Calculated properties

Pd$_2$AuIn (space group P4/mmm, no. 123); DFT (LDA); atomic volume 15.8 Å3/atom
UIr (space group P2$_1$/c, no. 14); DFT-PBEsol; D(E) averaged from about 0.4 eV below to about 0.4 eV above E$_F$ 2.445 states/eV per atom; degree of spin polarisation around E$_F$ 41.30 %; max. atomic spin moment m$_s$ 1.135 μ_B; vs experiment: ordered moment = 0.6 μB (for U)
MnSTe (space group P$\bar{6}$m2, no. 187); r2SCAN+rVV10 (remark: not the ground state); total magnetic moment per atom 1.01 μ_B/atom
YZrCo2 (space group P4/mmm); DFT-r2SCAN; lowest Γ-point phonon frequency excluding acoustic modes (imaginary reported as negative) 102.5 cm⁻¹
HfZr2Pt4Bi4 (space group Aem2); DFT-r2SCAN (remark: doubtful); directionally averaged hole effective mass (harmonic mean) 0.373 m₀
Ta$_2$W$_2$S$_7$Te (space group P3m1, no. 156); rev-vdW-DF2; D(E) averaged from about 0.4 eV below to about 0.4 eV above E$_F$ 0.370 states/eV per atom
C$_2$H$_6$Hg$_2$O$_6$S$_2$ (space group C2/c, no. 15), at 6 GPa; HSEsol+SOC; computed band gap 4.08 eV
Sr2HFBr2 (space group P-4m2); DFT-HSE06; computed minimum vertical band gap 5.236 eV; directionally averaged hole effective mass (harmonic mean) 1.276 m₀